[PET-OMat-S (machine-learned potential)] NiCuRu in P3m1 (remark: without LO-TO splitting): top optical phonon = 260 cm⁻¹
[PET-OMAD-S (machine-learned potential)] rocksalt rubidium chloride, at 1 GPa (remark: without LO-TO splitting): top optical phonon = 128 cm⁻¹ [experiment: RbCl (Fm-3m): highest zone-centre phonon 118 cm⁻¹ (film, far-infrared transmission)]
[PBEsol] Cu3Au-type ZrIr3: density = 18.22 g/cm³, mean distance to the nearest neighbour = 2.781 Å, lattice constant a = 3.933 Å, mean distance from the Zr site to its 12 nearest neighbours = 2.781 Å [experiment: a = 3.943 Å (diffraction)]
[PBE+D3] Ag2CuIn in I-4m2 (remark: doubtful): mean Fermi velocity = 12.66 10⁵ m/s
[HSE06@PBE] barium dibromide in Pnma, on the lattice of BaCl2: calculated band gap = 4.97 eV
[rSCAN] HfPtSi in F-43m, +0.75% biaxial strain in the (111) plane: volume = 18.7 Å³ per atom [experiment: unstrained HfPtSi (Pnma): volume 15.91 Å³/atom (diffraction)]
[r²SCAN] Ti3AlB in Pm-3m, on the lattice of Ti3AlC: resistivity at 300 K = 40.2 μΩ cm
[r²SCAN] Na2F in P-3m1: volume = 19.3 Å³ per atom
[r²SCAN] Li2AuSn in F-43m: density of states within about 0.2 eV of the Fermi level = 0.244 states/eV per atom, mean Fermi velocity = 10.94 10⁵ m/s
[WC] marcasite ruthenium diphosphide: mean electron mass = 0.66 electron masses
[PET-OMAD-S (machine-learned potential)] Heusler ScCu2Al: shear modulus (Hill average) = 45.16 GPa, Young's modulus (Hill average) = 118.8 GPa, elastic constant C11 = 142.0 GPa, elastic constant C12 = 89.67 GPa, elastic constant C44 = 65.06 GPa, Poisson's ratio (Hill average) = 0.315
[PBEsol+D3(BJ)] 3C-carborundum in F-43m: mean electron mass = 0.28 electron masses [experiment: electron mass 0.32 m_e (3C, conductivity)]
[rev-vdW-DF2] ZrSiC2 in R3m: energy of formation = -0.02 eV per atom
[LDA] TaCu2Ga in Fm-3m: mean Fermi velocity = 3.837 10⁵ m/s, shear modulus (Hill average) = 30.35 GPa, Young's modulus (Hill average) = 86.48 GPa, elastic constant C11 = 206.3 GPa, elastic constant C12 = 184.8 GPa, elastic constant C44 = 58.80 GPa
[PBE] CaMg2Bi2 in P-3m1: mean electron mass = 0.04 electron masses
[PBEsol+SOC] GaAlN2 in R3m: mean electron mass = 0.22 electron masses
[PBEsol] lead(II) titanate in P4mm, +2.25% biaxial strain in the (001) plane: volume = 12.5 Å³ per atom [experiment: unstrained PbTiO3 (P4mm): volume 12.68 Å³/atom (298 K, diffraction)]
[r²SCAN] rocksalt scandium monoantimonide: resistivity at 300 K = 16.6 μΩ cm
[PBEsol] wurtzite AlN in P63mc, +4.5% biaxial strain in the (0001) plane, other dimensions held: hole mass (harmonic mean over directions) = 0.600 m_e, energy relative to the unstrained cell = 61.51 meV/atom, mean in-plane stress, positive in tension = 19.08 GPa
[vdW-DF-cx] fluorite-type cobalt disilicide, at 10 GPa (remark: without LO-TO splitting): top optical phonon = 374 cm⁻¹
[PBEsol] InGaN2 in R3m, +2.4% uniaxial strain along [0001]: energy relative to the unstrained cell = 6.453 meV/atom, uniaxial stress, positive in tension = 6.598 GPa
[PET-MAD-S 1.6 (machine-learned potential)] zincblende gallium(III) antimonide in F-43m, -1% biaxial strain in the (001) plane: lowest optical phonon at the zone centre (negative if imaginary) = 223.9 cm⁻¹
[PBEsol] Si2CSn in Fmm2: bulk modulus = 99 GPa
[r²SCAN] hcp zinc metal in P6_3/mmc, +2.4% biaxial strain in the (0001) plane: energy relative to the unstrained cell = 7.956 meV/atom, mean in-plane stress, positive in tension = 2.909 GPa
[PBE] alpha-Ti in P63/mmc, at 12 GPa: resistivity times mean free path, ρλ (along c) = 8.930 10⁻¹⁶ Ω m²
[PET-OMAD-S (machine-learned potential)] CuAu-I-type Ga2AsSb: shear modulus (Hill average) = 32.72 GPa, Young's modulus (Hill average) = 81.60 GPa, elastic constant C11 = 101.8 GPa, elastic constant C12 = 19.74 GPa, elastic constant C13 = 39.42 GPa, elastic constant C33 = 82.86 GPa
[PET-OMat-S (machine-learned potential)] Ta2Ag in P-3m1: shear modulus (Hill average) = 37.39 GPa, Young's modulus (Hill average) = 104.1 GPa, elastic constant C11 = 227.3 GPa, elastic constant C12 = 129.4 GPa, elastic constant C13 = 92.18 GPa, elastic constant C33 = 371.3 GPa
[PET-OMAD-S (machine-learned potential)] ZrSc2B6 in R-3m: shear modulus (Hill average) = 191.2 GPa, Young's modulus (Hill average) = 431.8 GPa, highest zone-centre vibration of the computed cell = 775.4 cm⁻¹, energy of mixing from ZrB2 and ScB2 in the P6/mmm structure = -14.57 meV/atom, Poisson's ratio (Hill average) = 0.129, longitudinal speed of sound in a polycrystal = 9.897 km/s
[PBEsol] In2ScN3 in P-3m1: mean electron mass = 0.16 electron masses
[TPSS] zinc-blende InSb in F-43m: calculated band gap = 0.00 eV [experiment: band gap 0.24 eV (zinc blende)]
[PET-OMat-S (machine-learned potential)] 2H delafossite silver indium oxide: volume = 15.4 Å³ per atom [experiment: AgInO2 (R-3m): volume 14.63 Å³/atom (diffraction)]
[r²SCAN] hcp lanthanum metal in P6_3/mmc, at 2 GPa: lattice constant a = 3.721 Å, lattice constant c = 5.867 Å, density = 6.556 g/cm³, mean distance to the nearest neighbour = 3.636 Å, shortest distance from La to its first shell of neighbours = 3.636 Å, longest distance from La to its first shell of neighbours = 3.721 Å [experiment: La (phase not stated) at ambient pressure: density 6.15 g/cm³ (293 K, one allotrope, not named)]